## rubidium platinum carbide Rb$_{2}$PtC$_{2}$ (P$\bar{3}$m1), at the lattice parameters of K$_{2}$PtC$_{2}$
GGA-PBEsol results
remark: doubtful
static k value: 11.9

## magnesium sulfide (MgS) (P6$_{3}$mc), (11$\bar{2}$0) plane strained biaxially by -1.5%
GGA-PBEsol results
static k value: 6.7
expt.: unstrained MgS (rock salt, Fm-3m): static permittivity = 11

## magnesium zinc tungsten oxide MgZnW$_{2}$O$_{8}$ (P2), (001) plane strained biaxially by +1%
GGA-PBE results
static k value: 17.6

## titanium dioxide (TiO$_{2}$) (Pnma), strained +0.75% in shear between [100] and [010]
r²SCAN results
static k value: 12.6
expt.: unstrained TiO2 (tetragonal): static permittivity = 100 (at 1 MHz)

## alpha-PbO2-type tin dioxide (Pbcn)
GGA-PBEsol results
remark: doubtful
static k value: 12.9
expt.: SnO2 (cassiterite, P42/mnm): static permittivity = 13 (natural mineral grains)

## ScAlN2 (R-3m)
GGA-PBEsol results
static k value: 31.4

## potassium bromide (KBr) (Fm$\bar{3}$m), at the lattice parameters of KCl
GGA-PBE results
static k value: 4.5
expt.: unstrained KBr (Fm-3m): static permittivity = 4.9

## wurtzite AlP (P63mc), -1% biaxial strain in the (0001) plane
revPBE+D3(BJ) results
static k value: 10.1
expt.: unstrained AlP (F-43m): static permittivity = 9.8 (compilation)

## zinc-blende ZnTe, (001) plane strained biaxially by +3.6%
GGA-PBE results
remark: doubtful
static k value: 13.1
expt.: unstrained ZnTe (F-43m): static permittivity = 10.1

## magnesium cadmium zinc sulfide MgCd$_{2}$ZnS$_{4}$ (P3m1), ε = -3.6% along [11$\bar{2}$0], all other strain components zero
GGA-PBEsol results
static k value: 8.4

## anhydrite (calcium sulfate) (Cmcm), -4.5% equibiaxial strain in (010), other strain components zero
GGA-PBEsol results
static k value: 6.6
expt.: unstrained CaSO4 (Cmcm): static permittivity = 5.6

## MoSSe (P$\bar{3}$m1), [0001] axis strained uniaxially by +3%
PBE+D3(BJ) results
static k value: 13.2

## hexagonal mercuric oxide
r2SCAN+D3(BJ)-ATM results
static k value: 10.2
expt.: HgO (yellow, Pnma): static permittivity = 9.4 (298 K, at 100 kHz)

## AlGa$_{2}$PAs$_{2}$ (I$\bar{4}$m2)
GGA-PBE results
remark: doubtful
static k value: 13.8

## rubidium hydride (RbH) (Fm$\bar{3}$m), at the lattice parameters of CsH
GGA-PBEsol results
static k value: 12.9

## SnGeC$_{14}$ (P$\bar{4}$m2), (001) plane strained biaxially by -1%
GGA-PBE results
static k value: 7.9

## barium cadmium phosphide BaCd$_{2}$P$_{2}$ (P$\bar{3}$m1), (0001) plane strained biaxially by -0.8%
GGA-PBE results
remark: doubtful
static k value: 23.3

## Zn$_{4}$SSe$_{2}$Te (Pm)
GGA-PBEsol results
remark: doubtful
static k value: 10.3

## berlinite-type boron phosphate
GGA-PBEsol results
static k value: 5.8

## Ruddlesden-Popper Ba2SnO4 (I4/mmm)
GGA-PBEsol results
static k value: 19.9

## rock-salt SrTe (Fm-3m), -3.6% biaxial strain in the (111) plane, other dimensions held
GGA-PBEsol results
static k value: 10.8

## ZrHf3O8 (C222)
GGA-PBE results
static k value: 14.1

## GaZnPS (R3m), -1.5% equibiaxial strain in (0001), other strain components zero
GGA-PBEsol results
static k value: 10.6

## C$_{5}$Si (P3m1), +1.5% equibiaxial strain in (0001), other strain components zero
GGA-PBEsol results
static k value: 7.9

## hexagonal La2O2S (P-3m1), +2.4% biaxial strain in the (11-20) plane, other dimensions held
GGA-PBEsol results
static k value: 18.6

## cesium hexabromoselenate (Cs$_{2}$SeBr$_{6}$) (Fm$\bar{3}$m), (001) plane strained biaxially by +1%
r2SCAN+D3(BJ)-ATM results
static k value: 7.4

## cubic zinc sulfide, [111] axis strained uniaxially by +1.5%
GGA-PBEsol results
static k value: 9.1
expt.: unstrained ZnS (β, F-43m): static permittivity = 8.3

## Sr2MgWO6 (I4/m), -3.6% biaxial strain in the (001) plane, other dimensions held
GGA-PBE results
static k value: 17.1

## rock-salt NaBr (Fm-3m), +1.5% biaxial strain in the (111) plane, other dimensions held
GGA-PBE results
static k value: 7.5
expt.: unstrained NaBr (Fm-3m): static permittivity = 6.44 (298 K, at 1.6 kHz)

## hafnium silicate (HfSiO$_{4}$) (I$\bar{4}$m2), (001) plane strained biaxially by -0.75%
DFT-LDA results
static k value: 11.9
expt.: unstrained HfSiO4 (I41/amd): static permittivity = 9.71 (powder, LCR meter at 1 MHz)

## hexagonal lanthanum bromide, (0001) plane strained biaxially by -1.2%
GGA-PBEsol results
static k value: 9.6

## TiSiC$_{2}$ (P3m1), (0001) plane strained biaxially by +2%
r²SCAN results
static k value: 17.6